{"compound": "TbAgTe2", "space_group": "P-421m", "method": "DFT (PBEsol)", "mean atomic volume [A^3/atom]": 28.5}
{"compound": "LaFClI", "space_group": "R3m", "method": "PBEsol+D3(BJ)", "mean atomic volume [A^3/atom]": 25.6}
{"compound": "LiS8", "space_group": "P-1, no. 2", "system": "3 GPa", "method": "HSE06+D3(BJ)", "mean atomic volume [A^3/atom]": 17.9}
{"compound": "BaMg2O3", "space_group": "Immm, no. 71", "method": "DFT (PBEsol)", "mean atomic volume [A^3/atom]": 13.1}
{"compound": "zirconium orthogermanate (ZrGeO4)", "space_group": "I4_1md, no. 109", "method": "DFT (PBEsol)", "mean atomic volume [A^3/atom]": 11.1, "lab value": "ZrGeO4 (I41/a): volume 10.41 Å³/atom (diffraction)"}
{"compound": "BaNiBr6", "space_group": "R-3m, no. 166", "method": "r2SCAN meta-GGA", "mean atomic volume [A^3/atom]": 29.4}
{"compound": "Rb2PdCl2FBr", "space_group": "Amm2, no. 38", "method": "PET-MAD-S 1.6+D3(BJ) (machine-learned potential)", "mean atomic volume [A^3/atom]": 28.6}
{"compound": "Hf2ZnN", "space_group": "R-3m", "method": "optB88-vdW", "mean atomic volume [A^3/atom]": 15.5}
{"compound": "LaRhNiP2", "space_group": "I-4m2", "method": "DFT (PBEsol)", "mean atomic volume [A^3/atom]": 15.7}
{"compound": "Sc3In2Ga", "space_group": "P4/mmm, no. 123", "method": "r2SCAN+D3(BJ)-ATM+SOC", "mean atomic volume [A^3/atom]": 20.7}
{"compound": "Al3P2As", "space_group": "Imm2, no. 44", "system": "biaxially strained by -0.8% in the (001) plane", "method": "DFT-LDA", "mean atomic volume [A^3/atom]": 20.7}
{"compound": "Nb3Mo", "space_group": "P4/mmm, no. 123", "method": "r2SCAN meta-GGA", "mean atomic volume [A^3/atom]": 17.3}
{"compound": "Sr2CaInN", "space_group": "P4/mmm, no. 123", "method": "r2SCAN meta-GGA", "mean atomic volume [A^3/atom]": 27.7}
{"compound": "KHBr2", "space_group": "R-3m, no. 166", "system": "-2.4% axial strain in the [1-100] direction", "method": "PET-OMat-S (machine-learned potential)", "mean atomic volume [A^3/atom]": 37.8}
{"compound": "MgMoSe4", "space_group": "P2/c, no. 13", "method": "PET-OMAD-S (machine-learned potential)", "mean atomic volume [A^3/atom]": 22.7}
{"compound": "BaAuAgGe2", "space_group": "F222, no. 22", "method": "HISS+SOC", "mean atomic volume [A^3/atom]": 22.6}